First-principles data

DFT-PBEsol run on MnFe3Co (space group Imm2, orthorhombic), (010) surface, t_film = 7.0 Å (remark: doubtful) finished: vacuum work function = 4.87 eV
DFT (r2SCAN) run on Hf4NbN5 (space group I4/m, tetragonal), (001) surface, t_film = 9.0 Å finished: mean NN distance = 2.207 angstrom, extent of the slab's atomic coordinates along the surface normal = 7.261 angstrom, min. internuclear distance = 2.169 angstrom
DFT-PBEsol run on Ru4FeAl5 (space group P4/mmm, tetragonal), (110) surface, t_film = 8.4 Å finished: net spin moment = 0.22 μB/atom
hybrid DFT (HSE06) run on Ca2Ni3CuGa4 (space group P-4m2, tetragonal), neutral vacancy on the Ni sublattice (4-fold site), 30-atom host supercell, chemical potentials taken from the elemental phases (remark: doubtful: it includes the strain energy of another functional's geometry) finished: energy of formation = 0.68 eV
HSEsol run on ceria (cerium(IV) oxide), (111) surface, t_film = 6.2 Å finished: calculated minimum vertical band gap = 3.638 eV [measured: bulk CeO2 (fluorite, Fm-3m): smallest direct gap = 3.37 eV (powder, diffuse reflectance)]
DFT (r2SCAN) run on ilmenite-type lithium metaniobate (space group R-3, rhombohedral), Zn substituting for Nb, with 12.5% zinc finished: lattice parameter along the a axis = 5.212 angstrom, c = 14.10 angstrom, average bond length at the dopant site (6 nearest neighbors) = 2.005 angstrom, relative change in volume per atom = -0.707 %
DFT (r2SCAN) run on CuZnAs (space group P-3m1) finished: calculated electronic band gap = 0.00 eV
DFT (r2SCAN) run on Y3Sb2S (space group P-3m1, trigonal), Sn substituting for Sb, 1-in-8 replacement finished: lattice parameter along the a axis = 4.246 angstrom, c = 10.36 angstrom, average bond length at the dopant site (6 nearest neighbors) = 3.025 angstrom, relative change in volume per atom = 0.408 %
MACE-MPA-0 (machine-learned potential) run on Ba3Zr2TaO9 (space group P-3m1, trigonal), neutral vacancy on the O sublattice (next to 2 Zr), 30-atom host supercell, chemical potentials taken from the elemental phases finished: energy of formation = 6.62 eV
rVV10 run on ZrTiSe4 (space group C2/m, monoclinic), neutral vacancy on the Se sublattice (next to 2 Ti and 1 Zr), cell size N_atoms = 36 finished: DOS within ~0.4 eV of E_F = 0.435 states/eV per atom
r2SCAN+SOC run on Ti2MoGe2 (space group P4/mbm, tetragonal), (100) surface, t_film = 13.2 Å finished: vacuum work function = 4.30 eV
DFT (r2SCAN) run on TiNiAl6 (space group C2/m, monoclinic), (010) surface, t_film = 3.9 Å finished: DOS within ~0.2 eV of E_F = 0.509 states/eV per atom, DOS spin polarization near E_F = 2.68 %, largest atomic spin magnetic moment = 1.196 Bohr magnetons
DFT-PBEsol run on CsAgSnCl6 (space group P312, trigonal), (11-20) surface, t_film = 13.6 Å finished: electron affinity = 4.73 eV
OFR2 run on In3Al2N4As (space group Cm), Pb substituting for Al (next to 1 N), 1 in 6 finished: DOS within ~0.4 eV of E_F = 0.118 states/eV per atom
DFT-PBEsol run on Ti2C (dititanium carbide) (space group I41/amd, tetragonal), Au substituting for Ti, 1-in-16 replacement finished: DOS within ~0.4 eV of E_F = 0.674 states/eV per atom
DFT (LDA) run on orthorhombic TiNiSi (space group Pnma, orthorhombic), neutral vacancy on the Si sublattice, cell size N_atoms = 24 finished: DOS within ~0.4 eV of E_F = 0.718 states/eV per atom